Calculations on MoSr3O6 (P21/c, No. 14) (-2% biaxial strain in the (100) plane) with r2SCAN (remark: doubtful) yield a hole mass (harmonic mean over directions) of 3.607 m_e.
With r2SCAN, we obtain for Mg4CdS2Se3 (I-4m2, No. 119) a lowest optical phonon at the zone centre (negative if imaginary) of 43.31 cm⁻¹.
Calculations on PbZn2O3 (Immm) (at 5 GPa) with r2SCAN yield a theoretical band gap of 2.07 eV.
Calculations on Sr4AgAuO6 (Cmcm) (at 20 GPa) with M08-SO yield a theoretical band gap of 5.45 eV.
With M11-L, we obtain for CdZnCs2As2 (P-4m2, No. 115) a hole mass (harmonic mean over directions) of 0.625 m_e.
Calculations on Mg2AuCu3 (R-3m) with r2SCAN yield an energy of formation of -0.23 eV per atom.
With PBEsol, we obtain for WCuAl (Imma) a volume of 13.2 Å³ per atom.
With optB88-vdW, we obtain for Tl5Cu (P4/mmm, No. 123) (on the lattice of CuIn5) (remark: doubtful) a density of states within about 0.2 eV of the Fermi level of 0.411 states/eV per atom.
With PET-OMat-S (machine-learned potential), we obtain for WNi3 (P63/mmc) an energy of formation of -0.02 eV per atom.
Calculations on Hg2GeSiAs4 (P1, No. 1) with PET-OMAD-S (machine-learned potential) yield a transverse speed of sound in a polycrystal of 1.724 km/s and an elastic Debye temperature of 197.5 K.
Calculations on TaSiC2 (Pmm2, No. 25) with LDA yield a density of states within about 0.2 eV of the Fermi level of 0.350 states/eV per atom.
With PET-OMat-S (machine-learned potential), we obtain for Al4Ni2Mn (R-3m, No. 166) a shear modulus (Hill average) of 74.85 GPa, a Young's modulus (Hill average) of 186.7 GPa, an elastic constant C11 of 229.9 GPa, an elastic constant C12 of 89.94 GPa, an elastic constant C13 of 57.02 GPa and an elastic constant C33 of 240.1 GPa.
Calculations on BiMnNO (P4/nmm, No. 129) (at 12 GPa) with r2SCAN yield a lattice constant a of 3.795 Å, a lattice constant c of 7.457 Å, a density of 9.090 g/cm³, a mean distance to the nearest neighbour of 2.116 Å and a mean distance from the Mn site to its 4 nearest neighbours of 1.945 Å.
With r2SCAN, we obtain for lutetium scandium oxide (R3c, No. 161) a bulk modulus of 171 GPa.
Calculations on CoFe2 (P-3m1, No. 164) (-1.2% biaxial strain in the (0001) plane) with HSE12s yield a theoretical band gap of 0.00 eV.
With PBEsol+D3, we obtain for C10H6Al2F4N4 (C2/m, No. 12) (remark: doubtful: it includes the strain energy of another functional's geometry) an energy of formation of -0.54 eV per atom.
With rVV10, we obtain for PtNi3Se6 (R3) an energy of formation of -0.22 eV per atom.
Calculations on UO3 (Pm-3m) with PBEsol yield a theoretical band gap of 1.65 eV. Experiment gives it a band gap of 2.17 eV (experimental value quoted from Idriss).
Calculations on K4AuI2Cl (Cmmm) with PET-OMAD-S (machine-learned potential) yield an energy relative to the P-1 order of 6.321 meV/atom.
Calculations on PbCoNb (P-62m, No. 189) with SevenNet-0 (machine-learned potential) yield an energy of formation of 0.23 eV per atom.
Calculations on FeTi2ScO6 (R3, No. 146) with HSE06 (remark: doubtful: it includes the strain energy of another functional's geometry) yield an energy of formation of -2.99 eV per atom.
With PBEsol, we obtain for Al2SnSe (I-42d) (at 4 GPa) a theoretical band gap of 0.91 eV.
With SOGGA, we obtain for In2Ti6N (P-3m1, No. 164) (at 1.5 GPa) a density of states within about 0.2 eV of the Fermi level of 1.187 states/eV per atom.
With BEEF-vdW, we obtain for Al5Ni4 (P-1, No. 2) a volume of 12.8 Å³ per atom.